Computed values

MgSb₂Po₂I₄ (P3m1) was studied in HSE06+D3, where its calculated direct band gap equals 1.01 eV and its volumetric mass density equals 6.39 g cm⁻³.
nordenskiöldine (CaSn(BO₃)₂) was studied in HSE06, where its calculated direct band gap equals 6.31 eV.
Within HSE06, NaZnSb (P4/nmm) is found to have a calculated direct band gap of 0.07 eV.
BiSBr (Pmmn) (no spin) was studied in r2SCAN+rVV10, where its calculated direct band gap equals 1.80 eV. Experiment gives BiSBr (Pnma) a smallest direct gap of 2.25 eV (nanostructure, optical absorption).
In₄Se₅ (P3m1) was studied in HSE06+D3, where its calculated direct band gap equals 1.11 eV, its volumetric mass density equals 5.97 g cm⁻³ and its formation energy with respect to competing phases equals 75 meV/atom.
Within r²SCAN, NH₄In₂Br₃ (P2) is found to have a calculated direct band gap of 2.49 eV.
Within HSE06, ZnTe (P6₄22) is found to have a calculated direct band gap of 1.44 eV. Experimentally, ZnTe (F-43m) has a band gap of 2.26 eV.
Within r²SCAN, CsNaH2 (P4/mmm) is found to have a calculated direct band gap of 1.88 eV.
LiSrAlSb₂ (I4̄m2) was studied in HSE06, where its calculated direct band gap equals 0.93 eV.
Be₄IBrF₆ (C2) was studied in HSE06, where its calculated direct band gap equals 5.93 eV.
Li₂GeO₃ (Cmc2₁) was studied in r²SCAN, where its calculated direct band gap equals 4.58 eV. When it is measured, the optical gap is 6.0 eV.
Within HSE06, ordered CdSiSb₀.₅As₁.₅ (C2) is found to have a calculated direct band gap of 1.09 eV, a calculated Eg^SOC of 1.02 eV, a volumetric mass density of 5.12 g cm⁻³ and a formation energy with respect to competing phases of 33 meV/atom.
Within HSE06, RbSbF₆ (R3̄) is found to have a calculated direct band gap of 7.78 eV.
Within HSE06, TeCl₂ (P2₁/m) is found to have a calculated direct band gap of 1.46 eV.
Within HSE06, antifluorite Na₂Se is found to have a calculated direct band gap of 2.98 eV, a volumetric mass density of 2.65 g cm⁻³ and a formation energy with respect to competing phases of -243 meV/atom. Experimentally, it has a density of 2.625 g/cm³ (C1).
Within HSE06, ordered ZrI₁.₅Br₀.₅ (Pmn2₁) is found to have a calculated direct band gap of 0.84 eV.
Cs₂GeBr₄ (Cmcm) was studied in HSE06, where its calculated direct band gap equals 1.93 eV.
Within HSE06, ordered MnSe₀.₈S₀.₂ (R3̄m) is found to have a calculated direct band gap of 3.00 eV.
Within HSE06, TlI (Cmcm) is found to have a calculated direct band gap of 2.74 eV. In the lab, it shows a band gap of 2.79 eV.
Within HSE06, K₂ZnSnAs₂ (P3m1) is found to have a calculated direct band gap of 1.01 eV.
Within HSE06, Hg3W7As2S12 (P-6) is found to have a calculated direct band gap of 1.65 eV, a volumetric mass density of 5.96 g cm⁻³ and a formation energy with respect to competing phases of 25 meV/atom.
Within HSE06, LiSr₂CuAs₂ (P6̄m2) is found to have a calculated direct band gap of 1.28 eV.
KIO₂F₂ (P4̄) was studied in HSE06, where its calculated direct band gap equals 5.83 eV.
NaAs (P2₁/c) was studied in HSE06, where its calculated direct band gap equals 1.23 eV.